Simulation summary

## BaSr2Hf2O7 [I4/mmm]
HSE06 results
calculated VBM–CBM gap: 5.16 eV

## C₈H₆O₆Pb [P-1]
HSE06 results
calculated VBM–CBM gap: 3.77 eV

## Ca₅TiN₄F₂ [Amm2]
HSE06 results
calculated VBM–CBM gap: 2.86 eV

## C13H16F3NO [P-1]
HSE06 results
calculated VBM–CBM gap: 4.95 eV

## Na₂Mn₂VTe₆ [C2/m]
HSE06 results
calculated VBM–CBM gap: 0.00 eV

## DyTmAg2Te4 [Cmm2]
HSE06 results
remark: 4f levels left out
calculated VBM–CBM gap: 1.40 eV

## CuCo₂Cl₆ [C2/c]
HSE06 results
calculated VBM–CBM gap: 2.38 eV

## Na₃SbO(PO₄)₂ [P2₁2₁2₁]
r2SCAN results
calculated VBM–CBM gap: 3.70 eV

## K₃Pm₂SmO₆ [C2/m]
HSE06 results
remark: 4f levels left out
calculated VBM–CBM gap: 5.23 eV

## Ra₂Sr₂Sb₂O [I4/mmm]
HSE06 results
calculated VBM–CBM gap: 1.10 eV

## LaMnO₃ [P6₃/mmc]
HSE06 results
calculated VBM–CBM gap: 0.97 eV
experimental value: LaMnO3 (Jahn-Teller distorted perovskite, Pnma): band gap 1.5 eV (single crystal, reflectance with Kramers-Kronig analysis)

## PdTeSe₂ [P2/c]
HSE06 results
calculated VBM–CBM gap: 0.00 eV

## Ca3Si2O7 [Ima2]
HSE06 results
calculated VBM–CBM gap: 6.43 eV

## Ni₈RhIr₂ [C2/m]
r2SCAN results
calculated VBM–CBM gap: 0.00 eV

## CaZnZr₂N₄ [Cmcm]
HSE06 results
calculated VBM–CBM gap: 1.44 eV

## Rb₂MnH₅ [P4/mmm]
HSE06 results
calculated VBM–CBM gap: 1.67 eV

## Na(NH₃)I [P2₁/m]
HSE06 results
calculated VBM–CBM gap: 4.61 eV

## BaCu4Ga4 [I4/m]
r2SCAN results
calculated VBM–CBM gap: 0.00 eV

## Nb₂PdSe₂S₄ [C2/m]
HSE06 results
calculated VBM–CBM gap: 0.11 eV

## C₁₄H₁₄O₇Zn [P2₁]
r2SCAN+rVV10 results
calculated VBM–CBM gap: 2.92 eV

## Pt₄Sb₃As [P-6m2]
r2SCAN results
calculated VBM–CBM gap: 0.00 eV

## NaY₃Te₄ [Cmmm]
HSE06 results
calculated VBM–CBM gap: 0.00 eV

## Y₃HfSb₅ [P6₃/mcm]
r2SCAN+rVV10 results
calculated VBM–CBM gap: 0.00 eV

## C₈H₂₄Br₂N₄ [P2₁/c]
HSE06 results
calculated VBM–CBM gap: 6.22 eV